PBE+D3(BJ) predicts that trigonal ordered Ga₀.₅Al₀.₅N (space group P3m1) (+2% uniaxial strain along [0001], other dimensions held) has an effective mass of electrons of 0.23 m_0.

DFT-PBEsol predicts that tetragonal ZrHfSr₂O₆ (space group P4/mmm) (at 6 GPa) has a calculated energy band gap of 3.58 eV.

DFT-HSE06 predicts that a freestanding sheet of ordered Hg₀.₅Zn₀.₅Cl₂ has a calculated minimum direct band gap of 3.798 eV.

DFT-PBE predicts that trigonal Nb₂CO (space group P3m1) (on the lattice of Nb2CN) has an average distance from each atom to its closest neighbor of 1.989 Å and an average distance from the O site to its 4 nearest neighbors of 2.169 Å.

SevenNet-0 (machine-learned potential) predicts that yttrium hafnate pyrochlore (-2% uniaxial strain along [001]) has a strain-induced change in total energy of 4.245 meV per atom and a stress along the uniaxial loading direction (positive for tension) of -5.095 GPa.

PBE+D3 predicts that InGaAlSb3 (space group Imm2) (-1% uniaxial strain along [001]) has a strain-induced change in total energy of 0.470 meV per atom and a stress along the uniaxial loading direction (positive for tension) of -0.464 GPa.

PBE+D3 predicts that monoclinic Zn₃PbSe₂Te₂ (space group Cm) (+2.4% biaxial strain in the (010) plane, other dimensions held) has a strain-induced change in total energy of 8.005 meV per atom and an average of the two in-plane principal stresses (tension taken as positive) of 1.702 GPa.

DFT-PBE predicts that triclinic W₃ZrO₈ (space group P1) (remark: doubtful: it includes the strain energy of another functional's geometry) has a formation energy from the elements of -1.96 eV/atom.

As measured, PbZrO3 (Amm2) has a volume of 14.36 Å³/atom (diffraction). PET-OMat-S (machine-learned potential) predicts that orthorhombic lead zirconate (PbZrO₃) (space group Amm2) has a mean atomic volume of 15.0 Å3/atom.

DFT-PBEsol predicts that La2NAs (space group P3m1) has a lattice constant a of 4.218 Å, a c of 7.344 Å, a density ρ of 5.383 g/cm3 and an average distance from each atom to its closest neighbor of 2.526 Å.

LDA+U gives orthorhombic Ti₂SnPb₃O₉ (space group Pmm2) (remark: doubtful) a hole eff. mass (directional harmonic avg.) of 0.542 m_0.

DFT (LDA) predicts that monoclinic ordered HfGe₀.₅Si₁.₅ (space group C2) has a mean atomic volume of 15.9 Å3/atom.

DFT (LDA) predicts that trigonal In₆As₅N (space group P31m) has a lowest q = 0 optical phonon frequency ν_opt (minus sign if imaginary) of 42.92 cm-1.

Experiment gives LaAlO3 (Pm-3m) a volume of 11.11 Å³/atom (diffraction). DFT-PBE predicts that rhombohedral lanthanum aluminate (LaAlO₃) (space group R-3) has a mean atomic volume of 12.9 Å3/atom.

DFT-PBE predicts that tetragonal GeSi₅ (space group I-4m2) (-2.25% biaxial strain in the (001) plane) has a lowest q = 0 optical phonon frequency ν_opt (minus sign if imaginary) of 108.3 cm-1.

DFT-r2SCAN gives ZrTiSe4 (space group P-4m2) a calculated energy band gap of 0.25 eV.

DFT-r2SCAN predicts that a freestanding sheet of ordered PtS₀.₅Se₁.₅ (+2.4% biaxial strain in its plane) (remark: doubtful) has an electron affinity (EA) of 4.85 eV.

PET-OMat-S (machine-learned potential) predicts that Al2SbAs (space group R3m) (-1.6% biaxial strain in the (0001) plane) has a mean atomic volume of 26.2 Å3/atom.

DFT-PBEsol predicts that orthorhombic VTaZrSc (space group Pmm2) (+2.25% biaxial strain in the (001) plane, other dimensions held) has a density of electronic states g(E) within roughly 0.2 eV on either side of the Fermi level of 1.143 states/eV per atom, an average electron speed at the Fermi level of 2.951 10⁵ m/s, a strain-induced change in total energy of 15.20 meV per atom and an average of the two in-plane principal stresses (tension taken as positive) of 5.709 GPa.

DFT-PBEsol gives rhombohedral B₂NP (space group R3m) an elastic constant C44 of 177.2 GPa, a Hill-averaged Poisson ratio of 0.175, a Vickers hardness predicted by an empirical model of 27.88 GPa, a longitudinal wave speed cL in a polycrystal of 12.14 km/s, a transverse wave speed cT in a polycrystalline solid of 7.625 km/s and a ΘD (elastic) of 1215 K.

DFT-PBE predicts that tetragonal hafnium oxide (at 5 GPa) has a dilatation ΔV/V of -2.632 %.

PBE+D3 predicts that Al8Te3Se3S2 (space group Pm) has a calculated energy band gap of 0.96 eV.

PET-OMat-S (machine-learned potential) predicts that Na2CdSnO4 (space group I-4m2) (at 3 GPa) has a mean atomic volume of 12.5 Å3/atom.

DFT-PBEsol predicts that rhombohedral Sc₂CS (space group R3m) (on the lattice of In2CS) has a lowest q = 0 optical phonon frequency ν_opt (minus sign if imaginary) of 67.13 cm-1.

PET-OMat-S (machine-learned potential) gives BaSrW2O6 (space group Fm-3m) a G_VRH of 59.39 GPa, an aggregate Young's modulus Y (VRH) of 157.5 GPa, an elastic constant C11 of 249.6 GPa, an elastic constant C12 of 101.1 GPa, an elastic constant C44 of 51.12 GPa and a Hill-averaged Poisson ratio of 0.326.

vdW-DF-C09 gives Hf3TiS8 (space group P-4m2) a hole eff. mass (directional harmonic avg.) of 0.281 m_0.

DFT-PBEsol predicts that monoclinic Cr₃Na₃GeO₈ (space group P2/m) (-1% uniaxial strain along [010]) has a lattice constant a of 5.025 Å, a b of 5.834 Å, a c of 5.704 Å, a density ρ of 4.439 g/cm3, an average distance from each atom to its closest neighbor of 2.025 Å and a smallest first-neighbour distance of chromium of 1.981 Å.

DFT-PBE predicts that tetragonal Pb₂Cs₂Cl₃Br₃ (space group P-4m2) (+1% biaxial strain in the (001) plane) has a hole eff. mass (directional harmonic avg.) of 0.203 m_0 and an average of the two in-plane principal stresses (tension taken as positive) of 0.479 GPa.

PBE+D3(BJ) gives GeSSe (space group C2/m) an average distance from the Ge site to its 6 nearest neighbors of 2.493 Å.

PET-OMat-S (machine-learned potential) predicts that orthorhombic AlPbAuAs₂ (space group Pmmm) (remark: without LO-TO splitting) has a highest optical phonon frequency at Γ of 266 cm-1.

DFT-PBE gives cubic PbTiO3 (space group Pm-3m) (started as Pm-3m) a calculated minimum direct band gap of 1.594 eV.

DFT-PBEsol gives InAlGa2O6 (space group Cm) (remark: without LO-TO splitting) a highest optical phonon frequency at Γ of 767 cm-1.